At the r²SCAN level, YMg2Pd5 [I4/mmm, tetragonal] shows a bulk modulus of 120 GPa. At the r²SCAN level, Zr6RuBi2 [P-62m] shows a bulk modulus of 113 GPa. At the r²SCAN level, CaCu4Zn8 [I4/mmm, tetragonal] shows a bulk modulus of 99 GPa. At the r2SCAN+rVV10 level, K6CdO4 [P63mc] shows a bulk modulus of 42 GPa. At the GGA-PBEsol level, HfRh [Pm-3m, cubic] shows a bulk modulus of 194 GPa. At the r2SCAN+rVV10 level, TiSiO4 [F-43m, cubic] shows a bulk modulus of 122 GPa. According to r²SCAN, VNi8 [I4/mmm, tetragonal] has a bulk modulus of 226 GPa. At the r2SCAN+rVV10 level, A15 Nb3Al [Pm-3n, cubic] shows a bulk modulus of 171 GPa. Measurements on it find a bulk modulus of 177 GPa (powder). At the r²SCAN level, Y3Zn11 [Immm, orthorhombic] shows a bulk modulus of 85 GPa. At the r²SCAN level, Ho3Tl [Pm-3m, cubic] shows a bulk modulus of 53 GPa. According to r²SCAN, NdIrSi3 [I4mm, tetragonal] has a bulk modulus of 135 GPa. According to r²SCAN, Hf4ZnN2 [P63/mmc, hexagonal] has a bulk modulus of 169 GPa. At the r2SCAN+rVV10 level, antiperovskite Mg3AsN [Pm-3m, cubic] shows a bulk modulus of 97 GPa. According to r²SCAN, Mg2ZnO3 [Cmc21, orthorhombic] has a bulk modulus of 132 GPa. According to r²SCAN, Cu7Ge [Fm-3m, cubic] has a bulk modulus of 154 GPa. At the r²SCAN level, YRhSn [P-62m, hexagonal] shows a bulk modulus of 116 GPa.